Simulation summary

At the DFT-r2SCAN level, Sr2MgBi2 in Cmc2_1, No. 36 shows a unit cell dimension a of 4.870 Å, a b of 18.22 Å, a unit-cell edge length c of 8.106 Å, a D_calc of 5.703 g/cm^3 and a mean nearest-neighbor separation of 3.118 Å.
According to DFT-PBEsol, In2GaAl3P6 in P31m, No. 157 has a total (electronic + ionic) dielectric constant of 11.8.
At the WC level, CaInVF6 in P312, No. 149 (-2.25% [0001] uniaxial strain, lateral dimensions fixed) shows a magnetic moment of 0.22 μB/atom.
According to DFT-PBEsol, In4Al3P6Sb in Cm, No. 8 has a softest optical mode frequency at q = 0 (negative if unstable) of 50.59 cm^-1.
At the DFT-r2SCAN level, Sc9Hf2Zr in Immm, No. 71 (remark: without LO-TO splitting) shows a highest-frequency Γ mode without LO–TO splitting of 209 cm^-1.
According to r²SCANh, Al3PSb2 in I-4m2, No. 119 ((110)-plane biaxial strain: +1%, cell clamped out of plane) has a calculated electronic band gap of 1.60 eV.
According to HISS, VSnO2 in R-3m, No. 166 has a magnetic moment of 0.50 μB/atom.
At the PET-OMat-S (machine-learned potential) level, Zr2TiPd2In3 in Amm2, No. 38 shows a G_Hill of 43.95 GPa, a Young's modulus (Voigt–Reuss–Hill average) of 115.7 GPa, a Poisson's ratio νH in the Hill approximation of 0.316, a longitudinal acoustic velocity (polycrystalline average) of 4.479 km/s, a polycrystalline transverse sound velocity of 2.324 km/s and a θD from elastic constants of 284.9 K.
At the r²SCAN+D3(BJ) level, CsLiSnBr2Cl4 in C2, No. 5 shows an enthalpy of mixing ΔH_mix from the P312 end members CsLiSnCl6 and CsLiSnBr6 of -3.194 meV/atom.
At the DFT-PBEsol level, Mn3Ga in Fm-3m, No. 225 shows a DOS within ~0.2 eV of EF of 1.111 states/eV per atom, a mean Fermi velocity ⟨vF⟩ of 1.515 10⁵ m/s and a highest spin moment of any atom of 2.593 μB. When Mn3Ga (I4/mmm) is measured, the ordered moment is 3 μB (powder, for Mn, neutron diffraction).
According to DFT-HSE06, LiCdAlTe3 in Cm, No. 8 has a calculated lowest direct bandgap of 2.181 eV.
At the GW (G0W0 from PBE) level, LaYCN2O2 in P3m1, No. 156 (under 5 GPa pressure) shows a calculated lowest direct bandgap of 5.196 eV.
At the optB88-vdW level, CaPb2SnTe4 in P4/mmm shows a CBM effective mass of 0.16 m0.
At the PBEsol+DMFT level, Na5CuO4 in C2/m shows a largest paramagnetic-state d-shell local moment at long times of 0.019 μB and a highest instantaneous on-site magnetic moment of the d electrons of 0.809 μB.
At the rVV10 level, Ag5Al3 in Cmmm, No. 65 shows a DOS within ~0.2 eV of EF of 0.229 states/eV per atom.
At the DFT-HSE06 level, LaEuPo2 in P4/mmm (+0.75% shear strain between [001] and [100]) shows a magnetic moment of 1.76 μB/atom.